Simulation summary

LDA predicts that KHgBr3 in No. 221 has a density of states within about 0.2 eV of the Fermi level of 0.176 states/eV per atom.
MS-B86bl predicts that FeCo4Ga3 in No. 166 (-3% isotropic strain within the (0001) plane) has a density of states within about 0.2 eV of the Fermi level of 0.408 states/eV per atom, a spin polarisation near the Fermi level of 36.75 % and a largest spin moment on one atom of 2.752 μB.
MVS gives CuSb2Se6 in No. 12 a density of states within about 0.2 eV of the Fermi level of 0.497 states/eV per atom.
r²SCAN predicts that Ru4FeGa5 in No. 123 has a density of states within about 0.2 eV of the Fermi level of 0.684 states/eV per atom and a largest spin moment on one atom of 2.413 μB.
r²SCAN gives VWSiC3 in No. 156 a density of states within about 0.2 eV of the Fermi level of 0.409 states/eV per atom.
vdW-DF predicts that NbRuFeIn in No. 216 (+3% isotropic strain within the (001) plane) has a density of states within about 0.2 eV of the Fermi level of 0.350 states/eV per atom, a mean Fermi velocity of 1.750 10⁵ m/s, an energy relative to the unstrained cell of 25.45 meV/atom and a mean in-plane stress, positive in tension of 8.171 GPa.
r²SCAN predicts that RuIr in P-3m1 (-2% biaxial strain in the (0001) plane) (remark: doubtful: the average over energy may be far from the value at the Fermi level itself, and can even change the other way) has a density of states within about 0.2 eV of the Fermi level of 0.847 states/eV per atom.
r²SCAN predicts that niobium(II) sulfide (NbS) in No. 129 has a density of states within about 0.2 eV of the Fermi level of 0.647 states/eV per atom, a shear modulus (Hill average) of 60.40 GPa, a Young's modulus (Hill average) of 154.5 GPa, an elastic constant C11 of 253.1 GPa, an elastic constant C12 of 113.0 GPa and an elastic constant C13 of 77.94 GPa.
GGA-PBEsol gives NiGe3S4 in No. 47 (lattice parameters set to SnGe3S4 values) a density of states within about 0.2 eV of the Fermi level of 0.460 states/eV per atom, a spin polarisation near the Fermi level of -15.25 % and a largest spin moment on one atom of 0.971 μB.
rSCAN predicts that FeAu in P4/mmm has a density of states within about 0.2 eV of the Fermi level of 0.564 states/eV per atom, a spin polarisation near the Fermi level of -56.44 % and a largest spin moment on one atom of 3.112 μB. When FeAu (P4/mmm) is measured, the ordered moment is 2.5 μB (film, for Fe).
r²SCAN gives FeZn2Al3Ga3 in No. 189 a density of states within about 0.2 eV of the Fermi level of 0.417 states/eV per atom.
LAK gives Ba2Cu2AsSbF2 in No. 99 a density of states within about 0.2 eV of the Fermi level of 0.342 states/eV per atom.
r²SCAN gives CoNi3SiGe in No. 156 (under 3 GPa) a density of states within about 0.2 eV of the Fermi level of 0.552 states/eV per atom.
GGA-PBEsol gives Ti2Pd3NiGe3 in No. 38 (-1.5% isotropic strain within the (001) plane) a density of states within about 0.2 eV of the Fermi level of 0.934 states/eV per atom, an energy relative to the unstrained cell of 5.634 meV/atom and a mean in-plane stress, positive in tension of -3.791 GPa.
LDA predicts that V6AlGa in Amm2 (on the lattice of Ta6AlGa) has a density of states within about 0.2 eV of the Fermi level of 1.201 states/eV per atom.
LDA gives Ge2Zn2STe3 in No. 123 a density of states within about 0.2 eV of the Fermi level of 0.261 states/eV per atom.
GGA-PBEsol gives Lu2BiO2 in I4/mmm a density of states within about 0.2 eV of the Fermi level of 0.112 states/eV per atom.
SCAN gives Hf2V3Co in No. 166 a density of states within about 0.2 eV of the Fermi level of 0.723 states/eV per atom.
r²SCAN gives Hf4AlC2Se in P-6m2 (+1.5% biaxial strain in the (0001) plane, other dimensions held) a density of states within about 0.2 eV of the Fermi level of 0.181 states/eV per atom, an energy relative to the unstrained cell of 8.513 meV/atom and a mean in-plane stress, positive in tension of 5.471 GPa.
GGA-PBEsol gives Au5Li in P-62m a density of states within about 0.2 eV of the Fermi level of 0.283 states/eV per atom, a shear modulus (Hill average) of 28.32 GPa, a Young's modulus (Hill average) of 79.54 GPa, an elastic constant C11 of 188.9 GPa, an elastic constant C12 of 139.5 GPa and an elastic constant C13 of 101.1 GPa.
GGA-PBEsol predicts that Zr6GaP2 in No. 189 (-1.5% isotropic strain within the (0001) plane) has a density of states within about 0.2 eV of the Fermi level of 0.457 states/eV per atom, an energy relative to the unstrained cell of 6.986 meV/atom and a mean in-plane stress, positive in tension of -3.928 GPa.
TM gives PtPd5As in P4/mmm (-0.75% biaxial strain in the (001) plane) a density of states within about 0.2 eV of the Fermi level of 0.634 states/eV per atom, an energy relative to the unstrained cell of 1.405 meV/atom and a mean in-plane stress, positive in tension of -1.814 GPa.
r²SCAN predicts that CoPtPd2Si5 in No. 156 has a density of states within about 0.2 eV of the Fermi level of 0.350 states/eV per atom.
BEEF-vdW gives Mn2Fe2Ni3 in No. 160 (under 15 GPa) a density of states within about 0.2 eV of the Fermi level of 1.415 states/eV per atom, a spin polarisation near the Fermi level of -5.28 % and a largest spin moment on one atom of 1.739 μB.
r²SCAN gives AgCo4Ni3 in No. 156 (-2.25% biaxial (0001) strain at constant perpendicular cell length) a density of states within about 0.2 eV of the Fermi level of 0.883 states/eV per atom, a spin polarisation near the Fermi level of -68.80 %, a largest spin moment on one atom of 1.850 μB, an energy relative to the unstrained cell of 19.35 meV/atom and a mean in-plane stress, positive in tension of -12.42 GPa.
r²SCAN gives Ce2FeNiN in No. 123 a density of states within about 0.2 eV of the Fermi level of 1.780 states/eV per atom, a shear modulus (Hill average) of 30.75 GPa, a Young's modulus (Hill average) of 85.22 GPa, an elastic constant C11 of 182.9 GPa, an elastic constant C12 of 75.38 GPa and an elastic constant C13 of 76.01 GPa.
GGA-PBEsol gives Ni3AgIn4 in No. 229 a density of states within about 0.2 eV of the Fermi level of 0.377 states/eV per atom.
r²SCAN gives CeCoSi2 in No. 63 a density of states within about 0.2 eV of the Fermi level of 0.825 states/eV per atom.
SG4 gives Tl2AsBi in No. 122 (+2.4% isotropic strain within the (110) plane) a density of states within about 0.2 eV of the Fermi level of 0.196 states/eV per atom.
r²SCAN+D3(BJ) gives La2Sc4Bi2S in No. 8 a density of states within about 0.2 eV of the Fermi level of 0.901 states/eV per atom.
r²SCAN predicts that Y2TaNbSn2 in P-4m2 has a density of states within about 0.2 eV of the Fermi level of 0.972 states/eV per atom.
r²SCAN predicts that RuCo2CuAl4 in No. 139 (-1.5% isotropic strain within the (001) plane) has a density of states within about 0.2 eV of the Fermi level of 0.256 states/eV per atom, an energy relative to the unstrained cell of 4.498 meV/atom and a mean in-plane stress, positive in tension of -4.304 GPa.